{"compound": "lithium beryllium manganese nitride (Li₃BeMnN₄)", "space_group": "I4̄, No. 82", "method": "GGA-PBE", "volume [Å³ per atom]": 9.6}
{"compound": "PaO₂F", "space_group": "R3̄m, No. 166", "method": "r²SCAN+rVV10", "volume [Å³ per atom]": 12.8}
{"compound": "cesium palladium fluoride (CsPdF₃)", "space_group": "R3̄m, No. 166", "method": "HSE", "volume [Å³ per atom]": 18.4}
{"compound": "CaFe₂O₄ (monocalcium ferrite)", "space_group": "R3̄m, No. 166", "method": "r²SCAN", "net moment [μB per atom]": 0.00}
{"compound": "MgP₄ (magnesium tetraphosphide)", "space_group": "P4₁2₁2, No. 92", "method": "r²SCAN", "electronic permittivity by r2SCAN": 9.15}
{"compound": "lithium uranium oxide (Li₂U₄O₁₃)", "space_group": "I4/mmm, No. 139", "method": "r²SCAN+U", "energy of formation [eV per atom]": -3.03}
{"compound": "titanium vanadium oxide (TiVO₃)", "space_group": "R3̄, No. 148", "method": "r²SCAN", "density [g/cm³]": 4.74, "energy above competing phases [meV/atom]": -40, "cohesive energy [eV/atom]": 6.56}
{"compound": "Y₃O₃ICl₂", "space_group": "C2/m, No. 12", "method": "r²SCAN, on the structure from r²SCAN+rVV10, of the electrons alone", "refractive index in r2SCAN": 1.943, "birefringence in r2SCAN": 0.143}
{"compound": "MoO3·2H2O", "space_group": "P1", "method": "r²SCAN+U+rVV10", "net moment [μB per atom]": 0.00}
{"compound": "manganese vanadium oxide (MnV₂O₇)", "space_group": "C2, No. 5", "method": "PET-OMat, harmonic, on a structure that the potential relaxed and DFT didn't", "lowest optical phonon at Γ (negative if imaginary) by a learned potential [cm⁻¹]": 116, "highest phonon at Γ without the LO shift by a learned potential [cm⁻¹]": 878, "lowest phonon among the waves that double the cell (negative if imaginary) by a learned potential [cm⁻¹]": 57, "most imaginary phonon (negative, or 0 if there is none) by a learned potential [cm⁻¹]": 0, "top of the phonon spectrum by a learned potential [cm⁻¹]": 941, "mean phonon frequency by a learned potential [cm⁻¹]": 396}
{"compound": "gold chromium fluoride (Au₂CrF₇)", "space_group": "C2/m, No. 12", "method": "r²SCAN+U", "volume [Å³ per atom]": 16.3}
{"compound": "NpVB4", "space_group": "P6/mmm", "method": "r²SCAN", "energy of formation [eV per atom]": -0.70}
{"compound": "FeOBr (iron(III) oxide bromide)", "space_group": "Pca2₁, No. 29", "method": "r²SCAN+rVV10", "energy of formation [eV per atom]": -1.20}
{"compound": "zinc-blende magnesium selenide", "space_group": "F4̄3m, No. 216", "method": "r²SCAN+rVV10", "shear modulus [GPa]": 17, "Young's modulus [GPa]": 46}
{"compound": "potassium calcium phosphide (KCaP)", "space_group": "P6₃/mmc, No. 194", "method": "r²SCAN", "volume [Å³ per atom]": 25.2}
{"compound": "ordered SnSe₀.₅S₁.₅", "space_group": "Pm, No. 6", "method": "r²SCAN+rVV10", "net moment [μB per atom]": 0.00}
{"compound": "hexagonal potassium lithium sulphate", "method": "HSE", "volume [Å³ per atom]": 14.4, "experiment": "volume = 14.12 Å³/atom (diffraction)"}
{"compound": "copper iron fluoride (Cu₃FeF₆)", "space_group": "P3̄1m, No. 162", "method": "r²SCAN+U", "density [g/cm³]": 4.63, "energy above competing phases [meV/atom]": 161}
{"compound": "cerium actinium oxide (CeAc₃O₆)", "space_group": "P3m1, No. 156", "method": "r²SCAN", "energy of formation [eV per atom]": -3.59}
{"compound": "magnesium iron fluoride (MgFe₂F₇)", "space_group": "P1̄, No. 2", "method": "r²SCAN+U", "energy of formation [eV per atom]": -2.94}
{"compound": "K₃NbO₂S₂", "space_group": "Fmm2, No. 42", "method": "HSEsol", "calculated least direct gap [eV]": 4.54, "density [g/cm³]": 2.40, "energy above competing phases [meV/atom]": 20}
{"compound": "rubidium lithium lanthanum bromide (Rb₂LiLaBr₆)", "space_group": "Fm3̄m, No. 225", "method": "r²SCAN", "electronic permittivity by r2SCAN": 3.02}
{"compound": "NiO (nickelous oxide)", "space_group": "P6₃/mmc, No. 194", "method": "r²SCAN+U", "volume [Å³ per atom]": 9.2, "experiment": "NiO (Fm-3m): volume = 9.12 Å³/atom (diffraction)"}
{"compound": "vanadium telluride (V₅Te₄)", "space_group": "C2/m, No. 12", "system": "no spin", "method": "r²SCAN", "energy of formation [eV per atom]": -0.40}